| compound | space group | case | theory | calculated E$_g$^dir [eV] | experiment |
|---|---|---|---|---|---|
| hexagonal La2O2S | P-3m1 | - | LDA (VWN) | 2.980 | - |
| MgCd3Te4 | Cm | +2.4% biaxial strain in the (010) plane | r²SCAN+rVV10 | 1.384 | - |
| ordered Mg$_{0.4}$Zn$_{0.6}$O | R3m | - | r2SCAN | 1.772 | Mg0.4Zn0.6O (alloy, wurtzite, P63mc): optical gap = 4.35 eV (film, 298 K, direct-gap plot, excitonic edge, barrier layer, optical transmittance) |
| Mg4AlNbO8 | I-4 | +1.12% shear strain between [001] and [100] | PBE | 3.550 | - |
| Zr3Ge3N8 | Imm2 | - | PBEsol | 1.003 | - |
| cubic argentous oxide | - | pressurized to 2 GPa | LDA | 0.159 | Ag2O (Pn-3m) at ambient pressure: band gap = 1.2 eV |
| SnGeSe2 | - | sheet, +1.5% biaxial strain in its plane | HSE06 | 1.785 | - |
| MgSn$_2$ZnO$_4$ | P4mm | lattice fixed to that of CdSn$_2$ZnO$_4$ | r²SCAN+rVV10 | 1.672 | - |
| SnSi$_2$O$_6$ | C2 | (001) in-plane biaxial strain of -2.4%, no out-of-plane cell relaxation | HSE06@PBE | 5.322 | - |
| anatase-type zirconium oxide | I4$_1$/amd | - | PBE | 4.179 | ZrO2 (monoclinic, P21/c): smallest direct gap = 5.3 eV (electron energy loss spectroscopy) |
| Cu$_2$InAlTe$_4$ | I-4 | - | PBEsol | 0.558 | - |
| ordered Al$_{0.5}$Ga$_{1.5}$O$_3$ | R3 | - | HSE06@PBE | 5.227 | Al0.5Ga1.5O3 (alloy, monoclinic beta, C2/m): band gap = 5.15 eV (film, XPS energy loss onset) |
| CdZrO$_3$ (cadmium zirconate) | R3c | - | B3LYP | 4.651 | - |
| MoTe$_2$ (molybdenum(IV) telluride) | - | ultrathin sheet, isotropic in-plane strain of +2.4% | HSE06 | 1.301 | - |
| GeTe (germanium monotelluride) | - | ultrathin sheet | PBE | 0.915 | - |
| TiZr2S6 | - | sheet, -1.2% uniaxial strain in its plane, at right angles to a shortest lattice vector | HSE03 | 1.220 | - |
| tetragonal BaTiO3 | P4mm | -0.75% biaxial strain in the (100) plane | GLLB-SC | 4.021 | unstrained BaTiO3 (tetragonal, P4mm): smallest direct gap = 3.05 eV (single crystal, 298 K, from k^2 extrapolation, optical absorption edge) |
| WS$_2$ (tungsten disulphide) | P6$_3$/mmc | lattice fixed to that of WSe$_2$ | r2SCAN | 1.477 | unstrained WS2 (P63/mmc): smallest direct gap = 2.0 eV (300 K, A exciton transition energy, exciton binding not added) |
| Ga2SeS | - | sheet | PW91 | 2.075 | - |
| In$_2$Te$_5$ (diindium pentatelluride) | I4/m | - | PBEsol | 0.830 | - |
| YIn$_2$GaO$_6$ | P-6m2 | - | GW (G0W0@PBE) | 2.509 | - |
| ellisite (Tl$_3$AsS$_3$) | - | pressurized to 6 GPa | GW (G0W0@PBEsol) | 0.736 | - |
| WTeO | - | ultrathin sheet | HSE06 | 1.267 | - |
| SnZnO$_2$ | P2$_1$/m | - | HSE06 | 2.437 | - |
| MoSSe | P3m1 | +0.5% equibiaxial strain in (0001) | HSE06@PBE | 1.118 | - |
| 1T-PtS2 | P-3m1 | - | rev-vdW-DF2 | 0.662 | - |
| Y$_2$Ni$_2$BiSb | R3m | - | PBE | 1.001 | - |
| GeSi2O6 | C2 | - | r2SCAN | 5.572 | - |
| rutile ferrous fluoride | P4$_2$/mnm | under uniaxial strain of -1% in the [100] direction | PBE | 0.397 | - |
| α-lithium metaaluminate | R-3m | +1% equibiaxial strain in (11-20) | revPBE | 6.862 | - |
| LiCH$_3$O$_3$ | Pna2$_1$ | -1.5% equibiaxial strain in (001) | HSE06@PBE | 7.216 | - |
| cubic perovskite caesium cadmium fluoride | Pm-3m | under uniaxial strain of +2% in the [110] direction | GW (G0W0@PBE) | 7.309 | - |